| Formula | Space group | System | Method | Remark | Result | expt. |
|---|---|---|---|---|---|---|
| rutile HfO₂ | - | [100] axis strained uniaxially by +3.6% | DFT-PBEsol | without LO-TO splitting | maximum zone-center phonon frequency (no LO-TO splitting) 784 cm⁻¹ | unstrained HfO2 (monoclinic, P21/c): highest zone-centre phonon 774 cm⁻¹ (highest Raman-active mode, Raman spectroscopy) |
| Zr2NbO6 | P-3m1 | +2% biaxial strain in the (0001) plane | DFT-PBE | - | mean atomic volume 11.0 Å³/atom | - |
| Al4 Co3 Rh1 | Im-3m | - | PET-OMat-S (machine-learned potential) | without LO-TO splitting | maximum zone-center phonon frequency (no LO-TO splitting) 392 cm⁻¹ | - |
| Hf1 Li8 O6 | R-3 | biaxially strained by +1% in the (0001) plane | DFT-PBEsol | - | mean atomic volume 9.0 Å³/atom | - |
| Ge2 Pb1 Si1 | R3m | - | PET-OMAD-S (machine-learned potential) | - | energy relative to the ordered P-4m2 structure 24.53 meV atom⁻¹ | - |
| Br1 I1 Pb1 | - | two-dimensional (2D) nanosheet | HSE06@PBE | - | calculated E_g 3.44 eV | - |
| Na1 Nb1 O3 | Amm2 | - | DFT-r2SCAN | - | mean atomic volume 12.8 Å³/atom | Na1 Nb1 O3 (Pbcm): volume 11.88 Å³/atom (diffraction) |
| W3MoS8 | P-6m2 | -0.5% uniaxial strain along [1-100] | GFN1-xTB (tight binding) | without LO-TO splitting | maximum zone-center phonon frequency (no LO-TO splitting) 451 cm⁻¹ | - |
| Cr1 Fe1 Ni2 P2 | P-62m | biaxially strained by +3% in the (0001) plane | DFT-PBEsol | - | density of states within about 0.4 eV of the Fermi energy 0.770 states/eV per atom; spin polarization around the Fermi energy -23.30 %; maximum spin magnetic moment on a single atom 2.148 μ_B | - |
| K2SeBr6 | Fm-3m | -1% uniaxial strain along [110] | DFT-r2SCAN | doubtful | hole effective mass (harmonic mean over directions) 1.053 m_0 | - |
| Ga2Al2GeO8 | Cm | +0.8% biaxial strain in the (001) plane | DFT-PBE | - | mean atomic volume 10.9 Å³/atom | - |
| CoNi2Sn6 | I4/mmm | -2.4% biaxial strain in the (001) plane | CHGNet 0.3.0 (machine-learned potential) | - | E_strained − E_unstrained 4.921 meV atom⁻¹; average in-plane stress (tensile positive) -1.774 GPa | - |